Simulation summary

BiCsSe2 (R-3m) was studied in PET-OMat-S (machine-learned potential), where its mean atomic volume equals 35.0 Å^3/atom.

WRuCu (I4mm) (-2% biaxial strain in the (110) plane) was studied in MACE-MPA-0 (machine-learned potential), where its E_strain equals 19.66 meV per atom and its mean biaxial stress (tension positive) equals -12.17 GPa.

Na2HfF6 (Immm) was studied in DFT-r2SCAN, where its wavenumber of the lowest-lying optical phonon at the Brillouin zone centre (negative if imaginary) equals 36.49 cm⁻¹.

Within SCAN+rVV10, Sr2TeCl2 (R-3m) is found to have a ΔEf of -2.45 eV/atom.

V4Fe5Ga (P4/mmm) was studied in OFR2, where its magnetization M equals 0.26 Bohr magnetons per atom.

Mo2WIn3O12 (C2/m) (on the lattice of Mo2WAl3O12) was studied in PBEsol+DMFT, where its highest long-lived on-site d-electron moment in the paramagnetic (PM) phase equals 0.287 μ_B, its highest instantaneous on-site magnetic moment of the d electrons equals 1.554 μ_B and its ratio of the quasiparticle effective mass to the band mass equals 1.401.

Within DFT (LDA), Pb2Hg3SnS6 (P3m1) is found to have a mean atomic volume of 21.8 Å^3/atom.

Within optB88-vdW, TaRhNi4 (F-43m) (+2% biaxial strain in the (111) plane) is found to have a N(E) within ~0.2 eV of EF of 1.134 states/eV per atom.

NiWO4 (P2/c) (spins up-down-up-down) was studied in HSEsol, where its largest local magnetic moment (spin contribution) equals 1.688 μ_B and its ΔE with respect to the FM-start solution equals -1.706 meV per Ni atom. Experimentally, NiWO4 (P2/c) has an ordered moment of 2.25 μB (for Ni, by neutron diffraction, on a single crystal).

Within DFT-r2SCAN, ZnTiF6 (P-31c) is found to have a ΔEf of -3.28 eV/atom.

Ba4Sn2Bi5 (P2/m) was studied in DFT-PBEsol, where its N(E) within ~0.4 eV of EF equals 0.482 states/eV per atom.

Within DFT-PBEsol, HfFeH (Pmma) is found to have a N(E) within ~0.2 eV of EF of 0.440 states/eV per atom, an electron spin polarization in an energy window around EF of 34.37 %, a largest local magnetic moment (spin contribution) of 1.106 μ_B, a MAE (positive for easy axis) of -0.024 meV per atom, a magnetocrystalline anisotropy energy density (positive for an easy axis) of -0.349 MJ/m³ and an orbital moment m_orb of the most strongly magnetic element of 0.039 μ_B.

Pd2In3 (P-3m1) was studied in DFT (LDA), where its N(E) within ~0.2 eV of EF equals 0.301 states/eV per atom.

SrFe2O6 (P63/mcm) was studied in MACE-MPA-0 (machine-learned potential) (remark: not the ground state), where its wavenumber of the lowest-lying optical phonon at the Brillouin zone centre (negative if imaginary) equals 56.61 cm⁻¹.

Within PET-OMat-S (machine-learned potential), CuV4AlTe8 (P-42m) is found to have a wavenumber of the lowest-lying optical phonon at the Brillouin zone centre (negative if imaginary) of 24.51 cm⁻¹.

Pd3Pt3Si8 (P2/m) was studied in DFT-PBEsol, where its N(E) within ~0.4 eV of EF equals 0.332 states/eV per atom.